At the r2SCAN+U level, Cu7Mn11O24 (#12) shows a saturation magnetisation μ_0M_s of 0.96 T.

According to r2SCAN+rVV10, Ta3TeI4Br3 (#156) has a ΔEf of -0.74 eV/atom.

According to r²SCAN, CaCu2Ga5 (#71) has an unscreened free-carrier plasma energy ħω_p of 5.66 eV, a lowest unscreened intraband plasma energy over electric-field directions of 4.92 eV, a lowest plasmon frequency of 13.86 eV, a plasmonic figure of merit −ε′/ε″ at 633 nm of 0.26, an αs (opaque sample) of 31 % and a visible light transmittance of a 10 nm film of 12 %.

According to r²SCAN, BaSrPd2In4 (Amm2) has an ε2^inter(3 eV) of 11 and an ε2^inter(5 eV) of 4.2.

At the r²SCAN level, Ti5Si2P2 (#64) shows a plasma frequency ωp of 1.96 eV, a √⟨v_F²⟩ of 2.71 ×10⁵ m/s, a ρλ of 37.1 ×10⁻¹⁶ Ω m², a smallest intraband plasma frequency of 1.72 eV, a highest plasma frequency ωp in any direction of 2.10 eV and a product of resistivity and electron mean free path along the most favourable axis of 33.0 ×10⁻¹⁶ Ω m².

According to r²SCAN, Zr5Mo (#12) has a calculated VBM–CBM gap of 0.00 eV.

At the r2SCAN+rVV10 level, BaZnBiF (P4/nmm) shows a DOS at EF with SOC of 0.05 per eV per atom.

According to r²SCAN, NaLi3Zn4F12 (Im-3) has an electric field gradient Vzz at Na of 0.00 ×10²¹ V/m², an electric field gradient Vzz at Li of 0.31 ×10²¹ V/m², an EFG asymmetry parameter η at the Li site of 0.13, a Li NQCC (absolute value) of 0.303 MHz, a highest nuclear quadrupole resonance frequency of lithium of 0.152 MHz and an electric field gradient Vzz at Zn of 0.26 ×10²¹ V/m².

At the r²SCAN level, LaZr4S8 (R-3m) shows an atomic volume of 24.3 Å^3/atom.

According to r2SCAN+rVV10, SrLa5Te8 (#82) has an electronic density of states at the Fermi level N(EF) of 0.60 per eV per atom.

According to r²SCAN, LaAu3Ga4 (P4/mmm) has an intensity reflection coefficient at 450 nm of 59 %, an intensity reflection coefficient at 550 nm of 62 %, an intensity reflection coefficient at 633 nm of 54 % and an intensity reflection coefficient at 650 nm of 55 %.

According to r²SCAN, AgMg(CO3)2 (#2) has a spacing between the uppermost valence band and the next one of like spin of 0.26 eV.

According to r²SCAN, ScCo2Si2 (#139) has an ε2^inter(0.5 eV) of 48, an ε2^inter(0.75 eV) of 41, an ε2^inter(1 eV) of 29, an ε2^inter(1.25 eV) of 25, an ε2^inter(1.5 eV) of 21 and an ε2^inter(2 eV) of 13.

According to r2SCAN+U+rVV10, MnCl2 (P-3m1) has an electron DOS effective mass of 6.5 m_0, an effective conduction band density of states (300 K) of 4.2e+20 cm⁻³, an energy of the next same-spin conduction band above the lowest conduction band of 0.90 eV, an effective mass of a hole (m*h) of 2.9 m_0, a m*_DOS,h of 5.9 m_0 and a hole effective density of states (Nv) at room temperature of 3.6e+20 cm⁻³.

According to r²SCAN, NbVFe2 (P4/mmm) has an ε2^inter(0.5 eV) of 69, an ε2^inter(0.75 eV) of 56, an ε2^inter(1 eV) of 44, an ε2^inter(1.25 eV) of 37, an ε2^inter(1.5 eV) of 28 and an ε2^inter(2 eV) of 21.

At the r²SCAN level, Ag8Ga6Sn (#148) shows an electronic density of states at the Fermi level N(EF) of 0.34 per eV per atom.

At the r²SCAN level, TbYAg2Se4 (Cmm2) shows an electron DOS effective mass of 0.40 m_0, an effective conduction band density of states (300 K) of 6.3e+18 cm⁻³, a CB1–CB2 separation of 0.25 eV, an effective mass of a hole (m*h) of 0.60 m_0, a m*_DOS,h of 0.58 m_0 and a hole effective density of states (Nv) at room temperature of 1.1e+19 cm⁻³.

According to r2SCAN+rVV10, C16H18Cu3N2O18P4 (#2) has an elastic constant C24 of -7.6 GPa, an elastic constant C25 of -8.8 GPa, an elastic constant C26 of 33.7 GPa, an elastic constant C34 of 5.8 GPa, an elastic constant C35 of -20.3 GPa and an elastic constant C36 of 3.3 GPa.

At the r2SCAN+rVV10 level, C4H14CuK2N6O8 (P21/c) shows a band gap pressure coefficient of 5.3 meV/GPa, a calculated ∂Eg/∂(ln V) of -0.11 eV, a calculated volume deformation potential of the minimum direct band gap of 0.72 eV and a bulk modulus of elasticity of 20.3 GPa.

According to r²SCAN, Au4Sn2BiSb (I4/mmm) has a dNN(Au–Sb) of 2.82 Å, a dNN(Au–Bi) of 2.87 Å and a dNN(Au–Sn) of 2.87 Å.

According to HSE, Rb2(OH)I (P21/m) has a calculated VBM–CBM gap of 4.58 eV.

At the r²SCAN level, RbCoZnH6 (#149) shows a dNN(Co–H) of 1.54 Å, a dNN(Zn–H) of 1.84 Å and a dNN(Rb–H) of 2.65 Å.

According to r²SCAN, Y3Mg3CuAuGa (#174) has a 4d-projected electron count per Y site in the occupied bands of 2.3, an occupied Y 4d band centre relative to EF of -1.73 eV, a 3d-projected electron count per Cu site in the occupied bands of 9.8, an occupied Cu 3d band centre relative to EF of -3.05 eV, a 5d-projected electron count per Au site in the occupied bands of 9.6 and an occupied Au 5d band centre relative to EF of -5.15 eV.

According to HSE, zinc phosphide (#206) has a calculated lowest direct bandgap of 1.12 eV and a calculated band gap including spin-orbit coupling of 1.11 eV. As measured, Zn3P2 (P42/nmc) has a band gap of 1.51 eV (300 K). As measured, Zn3P2 (tetragonal, P42/nmc) has a band gap of 1.5 eV (direct).